DFT results

Task: estimate the PBE result for LaSc2SbO6 (R32).
Answer: volume 13.4 Å³/atom

Q: What does MACE-MPA-0 (machine-learned potential) give for ordered Sn₀.₅Ge₀.₅Bi₂Te₄ (C2/m) (-1.5% (001) biaxial strain)?
A: The volume is 32.5 Å³/atom.

Task: estimate the PBE result for ordered ZnS₀.₅Se₀.₅ (R3m).
Answer: volume 21.9 Å³/atom

Q: What does PET-MAD-S 1.6 (machine-learned potential) give for SbTaC₂ (P6₃mc) (remark: doubtful: it relaxed to a cell whose proportions differ from the given one's by over 8%)?
A: The volume is 18.8 Å³/atom.

Task: estimate the CHGNet 0.3.0 (machine-learned potential) result for TiHf₂O₆ (P3̄m1) (at 5 GPa).
Answer: volume 10.2 Å³/atom

Q: What does PBEsol give for AgSbOSe (P3m1)?
A: The volume is 19.8 Å³/atom.

Task: estimate the PBEsol result for ordered Sn₀.₆₂₅Ge₀.₃₇₅ (Cm) (ordered Cm structure with 50% unlike-atom pairs).
Answer: volume 30.0 Å³/atom

Task: estimate the r2SCAN result for ordered Mg₀.₅Zn₀.₅O (Pmc2₁).
Answer: volume 11.8 Å³/atom

Q: What does rigid-ion Morse (force field) give for ZnMgSiO₄ (Imma)?
A: The volume is 9.9 Å³/atom.

Task: estimate the rev-vdW-DF2 result for ZrSn2S3Se3 (Cm).
Answer: volume 24.8 Å³/atom

Task: estimate the PET-OMAD-S (machine-learned potential) result for Sn₂Cu₃Ag₃ (Pmm2).
Answer: volume 16.1 Å³/atom

Q: What does CHGNet 0.3.0 (machine-learned potential) give for Ti₂ZrBa₃O₉ (P4mm)?
A: The volume is 14.0 Å³/atom.

Q: What does PET-OMat-S (machine-learned potential) give for ZnGeN₂ (Ima2) (at 10 GPa)?
A: The volume is 12.2 Å³/atom.
Experiment gives ZnGeN2 (Pna21) at ambient pressure a volume of 11.40 Å³/atom (diffraction).

Task: estimate the r2SCAN result for ZrCu (Cm).
Answer: volume 17.3 Å³/atom

Task: estimate the PET-MAD-S 1.6 (machine-learned potential) result for 4H-SiC (at 5 GPa).
Answer: volume 10.1 Å³/atom
In experiments on SiC (R3m) at ambient pressure, the volume is 10.33 Å³/atom (diffraction).

Task: estimate the SevenNet-0 (machine-learned potential) result for Pt₃NiSi₄ (Pm) (+1% (100) biaxial strain).
Answer: volume 14.7 Å³/atom

Q: What does PBEsol give for MnTe (P6₃/mmc) (at 2 GPa)?
A: The volume is 20.5 Å³/atom.
Experiment gives MnTe (P63/mmc) at ambient pressure a volume of 24.89 Å³/atom (diffraction).

Task: estimate the LDA result for Ca2CdSnCl8 (P4mm) (at 4.5 GPa).
Answer: volume 23.0 Å³/atom

Task: estimate the r²SCAN+rVV10 result for MgSn₅Se₆ (P4mm).
Answer: volume 27.7 Å³/atom

Task: estimate the SevenNet-l3i5 (machine-learned potential) result for AlMoB MAB phase (at 10 GPa).
Answer: volume 11.2 Å³/atom
When AlMoB (Cmcm) at ambient pressure is measured, the volume is 11.61 Å³/atom (diffraction).

Q: What does LDA give for NaO (P6̄2m)?
A: The volume is 11.4 Å³/atom.
Measurements on it find a volume of 12.48 Å³/atom (diffraction).

Q: What does PBE give for Ru₂ReYSi₂ (Cmmm) ([100] axis strained uniaxially by +2%)?
A: The volume is 16.6 Å³/atom.

Task: estimate the PET-OMat-S (machine-learned potential) result for TaWN₂ (P3m1).
Answer: volume 12.6 Å³/atom

Q: What does PET-MAD-S 1.6 (machine-learned potential) give for ordered LiTa₀.₅Nb₀.₅O₃ (R3̄)?
A: The volume is 10.6 Å³/atom.